{"formula": "MoWSe3Te", "sg": "P3m1", "xc": "PBE+D3(BJ)", "calculated widest gap near the Fermi level [eV]": 0.611, "calculated gap between filled and empty levels [eV]": 0.611}
{"formula": "SnSi4C3Ge2", "sg": "P3m1", "case": "neutral germanium vacancy (3-fold site), supercell size: 30 atoms", "xc": "GFN1-xTB (tight binding)", "density of states within about 0.4 eV of the Fermi level [states/eV per atom]": 0.165}
{"formula": "ZrGeTe4", "sg": "Cmc2_1", "case": "neutral tellurium vacancy (site 1 of 4), supercell size: 36 atoms", "xc": "r²SCAN", "mean outward shift of the defect site's first shell of neighbours [Å]": -0.169, "largest shift of a host atom [Å]": 0.711}
{"formula": "Ta3NbV2N6", "sg": "P-6", "xc": "PET-OMat-S (machine-learned potential)", "volume [Å³/atom]": 10.9}
{"formula": "ScTaPt2(010)", "sg": "Amm2", "case": "slab thickness = 8.7 Å", "xc": "PBEsol", "surface energy [J/m2]": 1.88}
{"formula": "GaAlAsP(010)", "sg": "Cm", "case": "slab thickness = 11.8 Å", "xc": "r2SCAN+D4", "surface energy [J/m2]": 1.00}
{"formula": "ScIn2AlGa2N6", "sg": "Cm", "xc": "SCAN", "hole mass (harmonic mean over directions) [m_e]": 0.706}
{"formula": "ordered Mg0.75Zn0.25O", "sg": "Pm-3m", "case": "nitrogen dopant on an oxygen site (next to 6 Mg), 1/16 substitution", "xc": "PBE", "substitution energy [eV]": 5.99}
{"formula": "Na4IrO4", "sg": "I4/m", "case": "(001) surface, 4.8 Å film", "xc": "PBE", "remark": "doubtful", "calculated band gap [eV]": 0.73}
{"formula": "zincblende CdO", "case": "neutral cadmium vacancy, O-rich case, periodic cell with 32 atoms", "xc": "MACE-MPA-0 (machine-learned potential)", "defect formation energy [eV]": 1.98}
{"formula": "CaCN2", "sg": "R-3m", "case": "neutral Cu interstitial, 52-atom cell", "xc": "r2SCAN+rVV10", "net spin moment of the cell [μB]": 1, "largest spin moment on one atom [μB]": 0.038}
{"formula": "fluorite-type Al2Cu", "sg": "Fm-3m", "case": "(110) surface, 4.1 Å film", "xc": "LDA", "remark": "doubtful", "density of states within about 0.2 eV of the Fermi level [states/eV per atom]": 0.415}
{"formula": "BN", "sg": "P-6m2", "case": "2D form, 1L", "xc": "LDA", "calculated band gap [eV]": 4.61, "experiment": "BN (P-6m2): optical gap 6.15 eV (nanostructure, 1 layer, 4 K, deep-UV reflectance contrast)"}
{"formula": "hcp Pd(0001)", "sg": "P6_3/mmc", "case": "slab thickness = 6.8 Å", "xc": "PET-OMat-S (machine-learned potential)", "surface energy [J/m2]": 1.20, "experiment": "Pd (fcc, Fm-3m): mean surface energy 2.1 J/m²"}
{"formula": "SrMnO3", "sg": "I4/mcm", "case": "neutral O vacancy (site 1 of 2), 40-atom cell", "xc": "PBEsol", "remark": "doubtful: the moment doesn't fit the electron count, so bands are partly filled on this k-mesh", "net spin moment of the cell [μB]": 0.741, "largest spin moment on one atom [μB]": 3.053}
{"formula": "HfNb3Al2C2", "sg": "P3m1", "case": "Ta substituting for Nb (site 2 of 3), 1 in 12", "xc": "AM05", "remark": "doubtful: it includes the strain energy of another functional's geometry", "substitution energy [eV]": 0.01}